formula & space group & system & lab value & functional & remark & result \\
\hline
Ca3Co2O6 & R-3c & - & Ca3Co2O6 (R-3c): band gap 1.35 eV (film, UV-visible absorption) & HISS & doubtful & calculated largest energy gap near the Fermi level 3.129 eV \\
FeCoSi & No. 189 & - & - & PBEsol+DMFT & - & calculated electronic band gap 0.0 eV \\
Hf5MoN6 & P-62m & (10-10) surface, 4.6 Å film & - & HSE06 hybrid DFT & - & WF 3.7 eV \\
Ta$_2$CoAl$_3$ & No. 166 & W-for-Ta substitution, 1/8 substitution & - & r²SCAN+SOC & - & ΔE$_{sub}$ 0.5 eV \\
NbAu$_2$ & No. 191 & Ga-for-Nb substitution, 1/9 substitution & - & N12 & - & D(E) averaged from about 0.4 eV below to about 0.4 eV above E$_F$ 0.484 states/eV per atom \\
Ni$_5$Ag$_3$ & No. 69 & - & - & DFT (PBEsol) & - & E$_f$ 0.3 eV/atom \\
Fe$_8$Ni & No. 139 & - & - & EAM (force field) & - & elastic stiffness constant C$_{44}$ 141.8 GPa; VRH Poisson's ratio 0.318; polycrystalline longitudinal elastic wave velocity v$_l$ 6.162 km s⁻¹; polycrystalline transverse sound velocity 3.184 km s⁻¹; Debye characteristic temperature from elastic data 470.0 K \\
Zr2TiGa2 & C2/m & Nb substituting for Ti, 1 in 7 & - & HSE06 hybrid DFT & - & D(E) averaged from about 0.4 eV below to about 0.4 eV above E$_F$ 0.649 states/eV per atom \\
MgZnGeSi$_2$O$_8$ & No. 8 & - & - & WC & doubtful: it includes the strain energy of another functional's geometry & E$_f$ -2.3 eV/atom \\
AcMnOTe$_2$ & No. 12 & neutral O monovacancy, 30-site supercell & - & HSE06 hybrid DFT & not the ground state & total spin magnetic moment of the cell 26.5 Bohr magnetons; maximum local spin moment 4.425 Bohr magnetons \\
Na$_2$HgF$_4$ & No. 12 & - & - & HSEsol & - & calculated electronic band gap 4.2 eV \\
Ta4TiC5 & Immm & - & - & DFT (PBEsol) & - & volume per atom 11 Å³/atom \\
Ag3Cu2 & R-3m & - & - & PET-OMat-S (machine-learned potential) & - & elastic stiffness constant C$_{44}$ 26.24 GPa; VRH Poisson's ratio 0.370; polycrystalline longitudinal elastic wave velocity v$_l$ 3.833 km s⁻¹; polycrystalline transverse sound velocity 1.740 km s⁻¹; Debye characteristic temperature from elastic data 233.9 K \\
TaCoAl$_5$ & No. 123 & - & - & r2SCAN meta-GGA & - & D(E) averaged from about 0.4 eV below to about 0.4 eV above E$_F$ 0.436 states/eV per atom \\
TiIrCuAl$_6$ & No. 99 & neutral Al monovacancy (next to 6 Al, 2 Cu and 2 Ir), vs. pure elements, 36 atoms/cell & - & PET-OMAD-S (machine-learned potential) & - & formation energy 1.3 eV \\
Al$_4$Hf$_2$ZrC$_6$ & No. 166 & - & - & HISS & - & D(E) averaged from about 0.4 eV below to about 0.4 eV above E$_F$ 0.082 states/eV per atom \\